Calculated properties

With MACE-MPA-0 (machine-learned potential), we obtain for CaSrTi2O6 (space group Amm2, #38) an energy of formation of -3.27 eV/atom. With LDA, we obtain for ordered MnSe0.25Te0.75 (space group P4mm, #99) ((001) plane strained biaxially by -1%) a computed smallest direct gap of 0.310 eV. With r²SCAN, we obtain for CsCl-type LuIr ((001) plane strained biaxially by +0.5%) a computed band gap of 0.00 eV. With LDA, we obtain for GeAs2S2Te2 (space group I-4m2, #119) (remark: doubtful) a density of states within about 0.2 eV of the Fermi level of 0.355 states/eV per atom. Calculations on delta-TiH2 (space group Fm-3m, #225) with PET-OMat-S (machine-learned potential) (remark: doubtful: the cell is unstable against strain in DFT) yield an elastic constant C11 of 107.5 GPa, an elastic constant C12 of 117.1 GPa and an elastic constant C44 of 6.04 GPa. Calculations on cubic Si3N4 with HSE06@PBE yield a computed band gap of 4.75 eV. As measured, Si3N4 (Fd-3m) has a band gap of 4.8 eV (cubic spinel, powder, soft X-ray absorption and emission spectroscopy). With MACE-MPA-0 (machine-learned potential), we obtain for ordered In0.5Al0.5Sb (space group R3m, #160) (remark: without LO-TO splitting) a top optical phonon of 289 cm-1. With PBE+D3(BJ), we obtain for In2GaPAs2 (space group Imm2, #44) (remark: doubtful: it includes the strain energy of another functional's geometry) an energy of formation of -0.22 eV/atom. Calculations on TiTaRu2 (space group P2/m) with GGA-PBE yield a mean distance from the Ru site to its 12 nearest neighbours of 2.832 Å. With r²SCAN, we obtain for YSc7N8 (space group P2/m, #10) ((001) plane strained biaxially by -3%) (remark: doubtful: the gap is so narrow that the bands may be crossed or inverted) a computed smallest direct gap of 0.092 eV. With GGA-PBEsol, we obtain for Sr2TiCoO6 (space group P4/mmm, #123) (+4.5% uniaxial strain parallel to [001]) (remark: doubtful: the k-mesh, or the interpolation on it, may be too coarse) a largest spin moment on one atom of 1.295 μB. Calculations on In3BP2As2 (space group Pmm2, #25) with LDA yield a volume of 22.1 Å³/atom.